DFT results

## CuAu-type NiPt, (100) plane strained biaxially by +2.4%, remaining dimensions unchanged
r2SCAN results
net magnetic moment μ: 0.65 Bohr magnetons per atom
experiment: unstrained Ni0.5Pt0.5 (alloy, Fm-3m): saturation moment per atom 0.22 μB (average moment per atom)

## BeHg5Te6 [P3m1]
r2SCAN results
theoretical energy gap: 0.00 eV

## CoCuAl intermetallic [F-43m, No. 216]
optB88-vdW results
density of states within about 0.2 eV of the Fermi energy: 0.846 states/eV per atom
Fermi velocity averaged over the Fermi surface: 2.970 10⁵ m/s

## Ca2NF [Fd-3m, No. 227]
PET-MAD-S 1.6 (machine-learned potential) results
bulk modulus B0: 73 GPa

## indium bromide (InBr) [Cmcm, No. 63], biaxially strained by -1.5% in the (010) plane
PBEsol results
V/N: 29.5 A^3/atom
experiment: unstrained InBr (Cmcm): volume 32.67 Å³/atom (diffraction)

## C14H14Cl2ZnN2O [P-1, No. 2], using the C14H14Cl2HgN2O cell parameters
DD-PBE0 results
theoretical smallest direct gap: 4.140 eV

## CuPAsN [I212121]
r2SCAN results
density of states within about 0.2 eV of the Fermi energy: 0.041 states/eV per atom

## GaAl3N2P2 [P3m1]
HSE12 results
theoretical energy gap: 0.36 eV

## C9H7N5 [P-1, No. 2], 4.5 GPa
LDA results
remark: doubtful
harmonic mean of the directional hole effective masses: 2.228 m₀

## LaLuMn2Al6 [Fm-3m]
PBEsol+DMFT results
theoretical energy gap: 0.00 eV

## SnGeGa4Se8 [R3m]
AM05 results
remark: doubtful: it includes the strain energy of another functional's geometry
ΔHf: -0.33 eV/atom

## SrSO [Imm2, No. 44], using the CaSO cell parameters
DSH results
theoretical smallest direct gap: 3.970 eV

## CoPtMn2 [I-4m2]
PET-OMat-S (machine-learned potential) results
arithmetic mean of the Voigt and Reuss shear moduli: 74.61 GPa
Young's modulus (Voigt–Reuss–Hill average): 192.6 GPa
elastic stiffness c11: 192.0 GPa
elastic stiffness c12: 137.3 GPa
elastic stiffness c13: 105.6 GPa
elastic stiffness c33: 318.5 GPa

## In2Si4O11 [P-1, No. 2]
HSE06+D3 results
remark: doubtful
harmonic mean of the directional hole effective masses: 6.160 m₀

## scandium copper fluoride (ScCuF6) [R-3m, No. 166]
PBEsol+DMFT results
largest paramagnetic-state d-shell local moment at long times: 1.779 μ_B
maximum instantaneous local moment of a d shell: 1.831 μ_B

## C3H9ClPb [P21/m]
r2SCAN+rVV10+SOC results
me*: 0.67 m₀

## Nb3MoCo3Al intermetallic [P-6m2, No. 187]
PBEsol results
ΔHf: 0.13 eV/atom

## Cu4Al2InBS8 [C2, No. 5], (001) plane strained biaxially by +1%, remaining dimensions unchanged
DD-r2SCANH results
theoretical energy gap: 2.66 eV

## LaY4 [R-3m]
r2SCAN results
density of states within about 0.2 eV of the Fermi energy: 1.525 states/eV per atom
arithmetic mean of the Voigt and Reuss shear moduli: 17.27 GPa
Young's modulus (Voigt–Reuss–Hill average): 44.45 GPa
elastic stiffness c11: 64.59 GPa
elastic stiffness c12: 23.02 GPa
elastic stiffness c13: 17.11 GPa

## potassium tantalum oxide (KTaO3) [Pm-3m, No. 221], biaxially strained by -1% in the (110) plane
DD-PBE0 results
theoretical energy gap: 3.66 eV
experiment: unstrained KTaO3 (Pm-3m): band gap 3.6 eV (powder, diffuse reflectance absorption spectroscopy)

## C4H12F4O2Te2Pb2 [P-1, No. 2], 4.5 GPa
HSE06 results
theoretical smallest direct gap: 4.181 eV
harmonic mean of the directional hole effective masses: 1.476 m₀

## Po3P2 [R-3m, No. 166]
rev-vdW-DF2 results
ΔHf: 0.22 eV/atom

## CTe2 [Pbcn, No. 60], biaxially strained by +1.6% in the (001) plane
r2SCAN+D3(BJ) results
harmonic mean of the directional hole effective masses: 0.550 m₀
energy difference ΔE with respect to the unstrained lattice: 0.731 meV per atom
direction-averaged in-plane stress σip (positive for tension): 0.204 GPa

## PbB2SnO6 [R-3, No. 148]
HSE06 results
theoretical energy gap: 4.98 eV